When Co4PdCu in P-6 (+1.6% uniaxial strain along [11-20]) is calculated with PBEsol, the average strain perpendicular to the loading direction is -0.513 %.

We ran r2SCAN on RuNi6Cu5 in Immm and found that its total magnetic moment per atom is 0.37 μB per atom.

When Sb2RuFeO6 in Cm is calculated with PBEsol, the cell volume per atom is 12.9 A^3/atom.

When Au2CuSn intermetallic in P4/mmm is calculated with HSE06, the bulk elastic modulus is 107 GPa.

We ran r2SCAN on the iridium cadmium silicide Ir4Cd3Si in I4/mmm and found that its calculated density is 15.13 g/cm³, its mean distance to the closest neighbouring atom is 2.677 Å, its lattice parameter a is 4.373 Å, its unit-cell edge length c is 13.02 Å and its mean first-shell distance at the Cd site is 2.889 Å.

When the rubidium potassium zinc telluride RbKZnTe in F-43m is calculated with HSE06, the bulk elastic modulus is 14 GPa.

In the lab, BaB2F8 (C2/m) shows a volume of 12.61 Å³/atom (200 K, diffraction). We ran LDA on BaB2F8 in P-3m1 and found that its cell volume per atom is 12.4 A^3/atom.

We ran r2SCAN on RuIn3 intermetallic in P4_2/mnm (-0.75% biaxial strain in the (110) plane) and found that its energy difference ΔE with respect to the unstrained lattice is 1.512 meV atom⁻¹ and its average in-plane stress (σ_xx + σ_yy)/2 (tensile > 0) is -1.362 GPa.

When Sr2NiO3F in P4/nmm is calculated with r2SCAN, the isotropic aggregate V_S is 3.245 km s⁻¹ and the Debye temperature from elastic wave velocities is 454.8 K.

When the manganese iron selenide MnFeSe2 in P-4m2 is calculated with PBEsol+SOC, the total magnetic moment per atom is 0.88 μB per atom.

When SnGe3STeSe2 in Amm2 is calculated with PET-MAD-S 1.6 (machine-learned potential), the cell volume per atom is 25.1 A^3/atom.

We ran HSE06 on the sodium chromium sulfide NaCrS2 in P-3m1 (on the lattice of NaCrSe2) and found that its total magnetic moment per atom is 0.75 μB per atom.